First-principles data

At the PBEsol level, a (110)-oriented surface of Ni$_2$AuSn in Fm$\bar{3}$m, No. 225 (6.5 Å thick film) shows a work function Φ of 4.9 eV.
Experimentally, CdSe (P63mc) has a longitudinal speed of sound of 3.68 km/s (polycrystal, 295 K, ultrasonic pulse-echo), a transverse speed of sound of 1.622 km/s (polycrystal, 295 K, ultrasonic pulse-echo) and a Debye temperature of 181 K. At the PBE level, zinc-blende CdSe in F-43m shows a polycrystalline longitudinal elastic wave velocity v$_l$ of 3.471 km s⁻¹, a transverse sound velocity v$_t$ of the polycrystalline aggregate of 1.626 km s⁻¹ and a θ$_D$ from the mean sound velocity of 175.5 K.
At the PBEsol level, SnZr$_3$O$_4$F$_6$ in Fm$\bar{3}$m, No. 225 shows a formation energy per atom of -3.4 eV/atom.
According to PBE, YCo4Ni in Cmmm (remark: doubtful: it includes the strain energy of another functional's geometry) has an YNi$_5$–YCo$_5$ mixing energy (P6/mmm endmembers as reference) of 5.277 meV per atom.
At the PBEsol level, NaLiTa$_2$O$_6$ in R3, No. 146 shows a computed bandgap of 4.6 eV.
According to HSE06, a neutral Se vacancy in a sheet of Ga2SeS (32-atom cell) has a computed widest DOS gap near the Fermi level E$_F$ of 1.796 eV and a computed energy separation between the highest filled and lowest empty states of 1.796 eV.
At the LDA level, a (110)-oriented surface of TiCrN$_2$ in P4/mmm, No. 123 (8.4 Å thick film) shows a work function Φ of 3.8 eV.
According to rev-vdW-DF2, an isolated sheet of PbBrI in R3m, No. 160 (2-layer) has a cleavage energy of 0.2 J/m².